At the PBE level, Ti3Te4 (space group C2/m) ((001) biaxial strain, ε = -1%) shows a V/N of 23.9 Å^3/atom. At the PET-OMat-S (machine-learned potential) level, AuTe2I (space group Pmma) (-1.6% [010] uniaxial strain) shows a V/N of 32.0 Å^3/atom. Experiment gives unstrained AuTe2I (Pmma) a volume of 30.24 Å³/atom (diffraction). According to PBEsol, In5GaN6 (space group R3) has a V/N of 14.7 Å^3/atom. At the PBEsol level, Mg6SnS4Te3 (space group Immm) ((001) biaxial strain, ε = +1%) shows a V/N of 22.4 Å^3/atom. At the PBEsol level, ThSbTe (space group P4/nmm) shows a V/N of 28.9 Å^3/atom. According to PET-MAD-S 1.6 (machine-learned potential), HfTiO4 (space group I-4m2) ((001) biaxial strain, ε = -2.4%) has a V/N of 12.5 Å^3/atom. At the rSCAN level, Au (space group Fm-3m) shows a V/N of 17.7 Å^3/atom. As measured, Au (Fm-3m) has a volume of 16.96 Å³/atom (diffraction). According to LDA, SnCl4 (space group P2/c) has a V/N of 24.2 Å^3/atom.